Simulation summary

We ran PBE-1/2 on Cu 3d and S 3p on CuBS2 (No. 122) (shells: Cu 3d S 3p) and found that its Eg (PBE-1/2 on Cu 3d and S 3p) is 3.08 eV. Experiment gives it an optical gap of 3.61 eV (at an unstated temperature, by diffuse reflectance, on a powder).